Computed values

formula	symmetry	functional	E_form [eV atom⁻¹]	measured
YTaO4	Cmc21	r2SCAN meta-GGA	-3.5	YTaO4 (M' monoclinic, P2/c): formation enthalpy -2067 kJ/mol (powder, 298 K, oxide melt solution calorimetry with literature oxide enthalpies)